At the HSE06 level, Hg3Br5Cl [Cmc21] shows a theoretical band gap of 3.39 eV. At the PBEsol level, BeNi<sub>2</sub>Si<sub>2</sub> [#164] shows a formation energy of -0.54 eV/atom. According to PBE, full-Heusler SnMnRh<sub>2</sub> has a volume of 15.6 Å³/atom. As measured, it has a volume of 15.20 Å³/atom (diffraction). According to r2SCAN, gamma′-Fe<sub>4</sub>C [#221] (species: O2) has an energy given off on taking up O2 of 5.74 eV per molecule and a mass that the first step takes up as O2 of 36.2 %. According to PBE, Rh<sub>15</sub>Sm<sub>2</sub> [#166] has a bulk modulus of 191 GPa. At the r²SCAN+D4 level, SF<sub>9</sub>As [#173] shows a formation energy of -2.08 eV/atom. According to r2SCAN, Ga<sub>4</sub>PtIrLi [#123] has a volume of 15.3 Å³/atom. At the r²SCAN+rVV10 level, LaPdSb [P63/mmc] shows a formation energy of -1.26 eV/atom. At the r2SCAN level, Cr<sub>2</sub>Mn<sub>2</sub>KO<sub>8</sub> [#8] shows a formation energy of -2.21 eV/atom. At the r²SCAN+U level, Cs2CuFeF6 [Fm-3m] shows a density of 5.25 g/cm³ and an energy above competing phases of 85 meV/atom. According to diffusion Monte Carlo on cohesion (with LDA's fixed nodes, against r²SCAN+rVV10), Ba2ZrS4 [I4/mmm] has a correction by diffusion Monte Carlo to the cohesive energy of -0.22 eV per atom. According to PBE, GaCoMn<sub>2</sub> [#166] has a magnetic moment of 0.00 μB/atom. Experiment gives GaCoMn2 (F-43m) a saturation moment per atom of 0.5125 μB (polycrystal, 5 K, SQUID VSM magnetisation). At the LDA level, PtK<sub>2</sub>At<sub>6</sub> [#128] (compare: unasked) shows a volume in LDA of 36.64 Å³ per atom and a formation energy in LDA of -0.622 eV per atom. At the HSE06 level, InTlRb<sub>2</sub>Te<sub>4</sub> [#121] shows a theoretical least direct gap of 1.56 eV. According to r2SCAN, BeSiO<sub>6</sub>S [#19] has a magnetic moment of 0.00 μB/atom. At the PBE level, Cs2BeSiS4 [Imm2] shows a formation energy of -1.16 eV/atom.